Simulation summary

According to HSE06, NaIn4I5 [R-3m, no. 166] (+2.4% biaxial strain in the (0001) plane) has a volume per atom of 42.5 Å³ per atom. At the TASK level, Sr3Li2Fe2O5Se2 [I4/mmm, no. 139] shows a near-Fermi-level density of states (DOS, window half-width ≈ 0.4 eV) of 0.126 states/eV per atom, a spin polarization near the Fermi level of -67.74 % and a maximum spin magnetic moment on a single atom of 4.163 μ_B. At the r²SCAN+D3(BJ) level, BSe [R-3m, no. 166] (at 3 GPa) shows an electron band mass of 0.32 m₀. According to r²SCAN, RaAgSF [P4/nmm, no. 129] (+3% uniaxial strain along [001], other dimensions held) has a hole effective mass mh* harmonically averaged over directions of 0.833 m₀, an energy relative to the unstrained structure of 3.748 meV/atom and a uniaxial tensile stress (negative in compression) of 1.999 GPa. According to AM05, BaPb2Te3 [P-3m1, no. 164] has a volume per atom of 36.6 Å³ per atom. At the SevenNet-0 (machine-learned potential) level, RbErS2 [R-3m, no. 166] (+2% uniaxial strain along [1-100]) shows a volume per atom of 27.5 Å³ per atom. As measured, unstrained RbErS2 (R-3m) has a volume of 26.67 Å³/atom (293 K, diffraction). At the HISS level, CsKMoBr6 [F-43m, no. 216] (on the lattice of CsKUBr6) shows a maximum spin magnetic moment on a single atom of 1.668 μ_B. According to GFN1-xTB (tight binding), B2PAs [P3m1] (+2.4% biaxial strain in the (0001) plane) has a volume per atom of 13.1 Å³ per atom. According to AK13, HfTiSnS6 [P3m1] (remark: doubtful) has an electron band mass of 0.68 m₀. According to r²SCAN, NaBiTi2O6 [R3, no. 146] (+2.4% biaxial strain in the (0001) plane) has a strain component in the direction normal to (0001) of -1.218 %. According to HSE06, SrTaNO2 [Pmc21] (-1% uniaxial strain along [010]) has a calculated E_gap of 2.27 eV. Experiment gives unstrained SrTaNO2 (perovskite, I4/mcm) a band gap of 2.2 eV. According to PBE0, Cu2BiInSe4 [I-42m, no. 121] has a calculated lowest direct bandgap of 2.246 eV and an optical transition energy (median) of 4.893 eV. According to MACE-MPA-0 (machine-learned potential), CuAu5In2 [Pmm2] (+1% biaxial strain in the (010) plane) has a volume per atom of 18.4 Å³ per atom. At the GGA-PBEsol level, InMgSb [R3m, no. 160] (-3.6% biaxial strain in the (0001) plane) shows a near-Fermi-level density of states (DOS, window half-width ≈ 0.2 eV) of 0.347 states/eV per atom, an energy relative to the unstrained structure of 12.52 meV/atom and a half-trace of the in-plane stress tensor (compression negative) of -2.218 GPa. At the r²SCAN+D3(BJ) level, Zr2TiSe3Te3 [P3m1, no. 156] (at 4.5 GPa) shows a unit-cell parameter a of 3.710 Å, a lattice parameter c of 18.27 Å, a calculated density of 6.480 g/cm3, an average nearest-neighbour interatomic distance of 2.703 Å, a min. Zr–1NN distance of 2.644 Å and a largest Zr–ligand distance in the first coordination shell of 2.858 Å. According to PBEsol+SOC, MoNbGe2 [P-6m2] (at 5 GPa) has a near-Fermi-level density of states (DOS, window half-width ≈ 0.2 eV) of 1.283 states/eV per atom.